DFT results

Q: What does PBEsol+DMFT give for orthorhombic MnFeB2 [Amm2, orthorhombic]?
A: The long-time d-shell moment in the paramagnet (maximum over sites) is 1.468 μ_B and the maximum equal-time d-shell moment is 2.343 μ_B.

Q: What does PET-OMAD-S (machine-learned potential) give for trigonal BaInGeH [P3m1, trigonal]?
A: The bulk modulus B_0 is 39 GPa.

Task: estimate the r2SCAN result for orthorhombic Ag5Au [Pmmm, orthorhombic].
Answer: density of states within about 0.4 eV of the Fermi energy 0.247 states/eV per atom and highest Gamma-point phonon wavenumber of the calculated cell 161.2 cm⁻¹

Q: What does DD-RSH-CAM+SOC give for trigonal ordered Hf0.5Ti0.5SnC2 [P3m1, trigonal] ((11-20) plane strained biaxially by -3%)?
A: The calculated band-gap energy is 1.75 eV.

Task: estimate the HISS+SOC result for cubic Cd2ScZn [F-43m, cubic].
Answer: density of states within about 0.2 eV of the Fermi energy 0.284 states/eV per atom and average Fermi velocity 8.986 10⁵ m/s

Q: What does r2SCAN give for tetragonal TaP [I41md, tetragonal] ((001) plane strained biaxially by +0.8%)?
A: The strain energy is 2.472 meV atom⁻¹ and the mean in-plane stress (negative in compression) is 3.209 GPa.

Q: What does vdW-DF3-opt1 give for rhombohedral ordered In0.2Al0.8As0.2Sb0.8 [R3m, rhombohedral] (remark: doubtful: it includes the strain energy of another functional's geometry)?
A: The formation enthalpy is -0.20 eV/atom.

Q: What does r2SCAN give for ScGaN2 [R-3m] (+2.4% uniaxial strain along [11-20], other dimensions held)?
A: The mean nearest-neighbour (NN) spacing is 2.167 Å, the minimum first-shell coordination distance d_min of Ga is 2.147 Å and the d_max from Ga to its first coordination shell is 2.189 Å.

Q: What does r2SCAN give for monoclinic Si2Se3O [C2, monoclinic]?
A: The orientationally averaged effective hole mass (harmonic average) is 1.071 m_0 and the highest Gamma-point phonon wavenumber of the calculated cell is 944.6 cm⁻¹.

Task: estimate the PET-OMAD-S (machine-learned potential) result for cubic Ti3Ge [Pm-3n, cubic].
Answer: polycrystalline longitudinal sound velocity 5.671 km/s, transverse sound velocity v_t of the polycrystalline aggregate 3.003 km/s and θ_D from elastic constants 401.6 K

Q: What does EAM (force field) give for cubic TiCu5 [F-43m, cubic]?
A: The polycrystalline shear modulus in the Voigt-Reuss-Hill approximation is 48.09 GPa, the Hill-averaged Young's modulus is 125.4 GPa, the second-order elastic constant C11 is 155.4 GPa, the second-order elastic constant C12 is 82.25 GPa, the second-order elastic constant C44 is 57.77 GPa and the Poisson's ratio (Hill) is 0.304.

Task: estimate the PET-OMAD-S (machine-learned potential) result for Sc2S2Te [Immm].
Answer: formation enthalpy -1.71 eV/atom

Q: What does TASK give for PbAg2S2 [P-3m1]?
A: The electron effective mass m* is 0.23 m_0.

Task: estimate the PBEsol result for Cs2Al2P2S [C2/m].
Answer: bulk modulus B_0 31 GPa

Q: What does r²SCAN+D3(BJ) give for trigonal TiPtS3Se [P3m1, trigonal]?
A: The formation enthalpy is -0.67 eV/atom.

Q: What does HSE06 give for orthorhombic FeRhPt4 [Amm2, orthorhombic] (same cell size and shape as FeRhNi4)?
A: The density of states within about 0.2 eV of the Fermi energy is 0.398 states/eV per atom, the spin polarization near the Fermi level is -29.53 % and the largest atomic spin magnetic moment is 3.474 μ_B.

Task: estimate the PBEsol result for rhombohedral ordered Mg0.5Zn0.5CN2 [R-3m, rhombohedral] (superlattice, 1/1 stacking).
Answer: n_e − n_o 0.654

Task: estimate the MS-PBEl result for orthorhombic Zr3Ta2Al [Cmmm, orthorhombic].
Answer: density of states within about 0.4 eV of the Fermi energy 1.136 states/eV per atom

Q: What does PBEsol give for rhombohedral Y3In3ZrTe8 [R-3m, rhombohedral]?
A: The calculated band-gap energy is 0.00 eV.

Q: What does PBEsol give for monoclinic Ba2Cu2HfS5 [C2/m, monoclinic]?
A: The volume per atom is 21.2 Å³ per atom.

Task: estimate the HISS result for trigonal LiSrCuF6 [P312, trigonal].
Answer: magnetic moment 0.22 μB per atom

Task: estimate the r2SCAN result for rhombohedral CdMg6S7 [R3m, rhombohedral].
Answer: orientationally averaged effective hole mass (harmonic average) 0.678 m_0

Q: What does rMS-RPBEl give for cubic TaV2Ru [F-43m, cubic]?
A: The volume per atom is 14.4 Å³ per atom.

Task: estimate the PET-MAD-S 1.6 (machine-learned potential) result for PdCu [C2/m] (remark: without LO-TO splitting).
Answer: highest-frequency Γ mode without LO–TO splitting 240 cm⁻¹

Q: What does HSE06 give for YNiZn4 [P-6m2]?
A: The calculated band-gap energy is 0.00 eV.

Q: What does HISS+SOC give for monoclinic ordered NbS1.25Se0.75 [Cm, monoclinic]?
A: The calculated band-gap energy is 0.00 eV.

Q: What does HSE06 give for rhombohedral ZnSiN2 [R3m, rhombohedral] (at 3 GPa)?
A: The calculated smallest direct gap is 2.108 eV.

Task: estimate the r²SCAN+rVV10 result for monoclinic Ba2Ag5YSe5S [Cm, monoclinic].
Answer: formation enthalpy -1.20 eV/atom

Task: estimate the PBEsol result for tetragonal SrScNiAs2 [I-4m2, tetragonal].
Answer: second-order elastic constant C33 65.71 GPa, second-order elastic constant C44 26.80 GPa, Poisson's ratio (Hill) 0.317, polycrystalline longitudinal sound velocity 4.181 km/s, transverse sound velocity v_t of the polycrystalline aggregate 2.162 km/s and θ_D from elastic constants 262.4 K

Task: estimate the PBEsol result for GeSiC [Imm2] (+3% uniaxial strain along [100], other dimensions held) (remark: without LO-TO splitting).
Answer: highest-frequency Γ mode without LO–TO splitting 641 cm⁻¹

Q: What does WC give for rhombohedral TeO3 [R-3c, rhombohedral] ((0001) biaxial strain, ε_∥ = -3%, ε_⊥ = 0)?
A: The calculated band-gap energy is 1.77 eV.
Measurements on unstrained TeO3 (VF3-type rhombohedral (phase I, beta-TeO3), R-3c) find a band gap of 3.25 eV (powder).

Task: estimate the LDA result for CsCl-type CoGa (uniaxial strain ∥ [001]: -1%).
Answer: volume per atom 11.2 Å³ per atom
In the lab, unstrained CoGa (Pm-3m) shows a volume of 11.98 Å³/atom (diffraction).